Calculated properties

crystal; space group; theory; remark; bulk-to-shear modulus ratio; longitudinal elastic wave velocity (vl) [km s⁻¹]; shear wave velocity [km s⁻¹]; average speed of sound [km s⁻¹]; Debye temperature [K]; minimum lattice thermal conductivity κ_min [W/(m K)]; experiment
PdCuZnAl; F-43m; DFT (r2SCAN); metallic, and in good metals electrons carry most of the heat; 3.56; 5.07; 2.29; 2.58; 323; 0.95; -
NiRh2In3; P-3m1, no. 164; DFT (r2SCAN); metallic, and in good metals electrons carry most of the heat; 3.80; 4.52; 1.99; 2.25; 265; 0.74; -
RbKHg2As2; P-3m1, no. 164; r²SCAN+rVV10; metallic, and in good metals electrons carry most of the heat; 1.62; 3.05; 1.77; 1.97; 188; 0.38; -
BaMn2As2; I4/mmm, no. 139; DFT (r2SCAN); -; 1.68; 3.98; 2.29; 2.55; 265; 0.58; Debye temperature = 246 K (tetragonal ThCr2Si2-type, calorimetric, low-temperature heat capacity)
TiZn7; Fm-3m, no. 225; DFT (r2SCAN); metallic, and in good metals electrons carry most of the heat; 2.83; 4.46; 2.19; 2.45; 299; 0.82; -
RbK2Tl3Cl6; C2/m, no. 12; r²SCAN+rVV10; -; 2.66; 2.79; 1.40; 1.57; 147; 0.31; -
V3CrIn2C2; P3m1; DFT (r2SCAN); metallic, and in good metals electrons carry most of the heat; 1.45; 6.21; 3.72; 4.12; 516; 1.3; -
TiNb3C2As2; P3m1; DFT (r2SCAN); metallic, and in good metals electrons carry most of the heat; 1.55; 7.25; 4.27; 4.73; 584; 1.5; -